1. monoclinic Y5HfN6(10-1) slab (space group No. 12): r2SCAN surface energy σ 1.2 J/m^2
2. HfSiO4 (space group I41/amd): r2SCAN mean atomic volume 11 Å³/atom [measured: volume = 10.73 Å³/atom (diffraction)]
3. monoclinic BiHg4Se2Cl5 (space group No. 14): r2SCAN+rVV10 formation energy -0.8 eV per atom
4. tetragonal La2MgCu2 (space group No. 127): r2SCAN bulk modulus 52 GPa
5. NaBa2ReO6 (space group Fm-3m): r2SCAN+rVV10 mass density 6.84 g/cm³, ΔE vs. competing phases -108 meV/atom, crystal binding energy relative to isolated atoms 5.64 eV per atom
6. Y2Co2Al (space group Immm): r2SCAN (remark: the magnetic order is undecided) maximum on-site magnetic moment 1.49 μB, magnetization 0.28 T, Fermi-level spin polarization magnitude 19 %, energy gain of the FM state over the most stable alternative spin configuration 3 meV per magnetic atom
7. monoclinic Be2GeSiN4 (space group No. 7): r2SCAN modulus of rigidity 171 GPa, modulus of elasticity in tension 409 GPa
8. tetragonal Zn2SiS4 (space group No. 82): DD-RSH-CAM bandgap calculated with the DD-RSH-CAM functional 4.45 eV
9. cubic TiRh4In3 (space group No. 229): r2SCAN formation energy -0.6 eV per atom
10. triclinic SrCa3La2Sb2O12 (space group No. 1): r2SCAN electron polaron level below the CBM 2.26 eV, energy gain on self-trapping of an excess electron 0.80 eV, electron self-trapping energy at a metal or metalloid site 0.80 eV
11. Fe4CoAl2 (space group R-3m), (11-20) surface, slab: large: RPBE adsorption energy of atomic oxygen at the GGA-RPBE level -0.624 eV
12. rhombohedral TiNbC2 (space group No. 166), dilute solid solution of indium: r2SCAN In solution enthalpy 4.04 eV, enthalpy of solution of In at saturation 4.04 eV, volume change per In solute atom 4.0 Å3
13. rhombohedral Fe2Co2Ge(10-110) slab (space group No. 166), slab: large: RPBE adsorption energy of atomic hydrogen at the GGA-RPBE level -0.57 eV, adsorption energy of atomic nitrogen at the GGA-RPBE level -0.81 eV, hydrogen adsorption energy minus nitrogen adsorption energy calculated with the RPBE functional 0.236 eV
14. tetragonal BaO2 (space group No. 139): r2SCAN mean atomic volume 17 Å³/atom [measured: volume = 16.33 Å³/atom (diffraction)]
15. hexagonal HfMnGe (space group No. 189): r2SCAN maximum on-site magnetic moment 3.35 μB, magnetization 0.66 T, Fermi-level spin polarization magnitude 2 %, energy gain of the FM state over the most stable alternative spin configuration 84 meV per magnetic atom
16. Os5ZnGe4 (space group P4/mmm): RPBE (remark: −0.36 eV on another face) adsorption energy of atomic nitrogen at the GGA-RPBE level -0.68 eV
17. orthorhombic CaNi4O6 (space group No. 63): r2SCAN mean atomic volume 10 Å³/atom
18. trigonal BiSc15In32O72 (space group No. 143): HSE06 theoretical SOC-corrected band gap 2.66 eV
19. KCu4(PO4)3 (space group P-1): r2SCAN mass density 4.04 g/cm³, ΔE vs. competing phases 2 meV/atom, crystal binding energy relative to isolated atoms 4.82 eV per atom
20. triclinic Gd2W4O15 (space group No. 2): r2SCAN (remark: the magnetic order is undecided) maximum on-site magnetic moment 6.88 μB, magnetization 0.00 T, energy gain of the FM state over the most stable alternative spin configuration 0.0 meV per magnetic atom
21. orthorhombic Sc2SnSb (space group No. 63): r2SCAN+rVV10 mean atomic volume 24 Å³/atom
22. tetragonal BaTl8 (space group No. 139): r2SCAN+rVV10 formation energy -0.1 eV per atom
23. cubic TaNb(110) slab (space group No. 221), slab: large: r2SCAN adsorption energy E_ads of H at the r2SCAN level -1.11 eV, adsorption energy E_ads of S at the r2SCAN level -3.49 eV, hydrogen adsorption energy minus sulfur adsorption energy with the r2SCAN meta-GGA functional 2.38 eV
24. orthorhombic La5AgTe4 (space group No. 71): r2SCAN minimum site-exchange energy of two unlike atoms -0.13 eV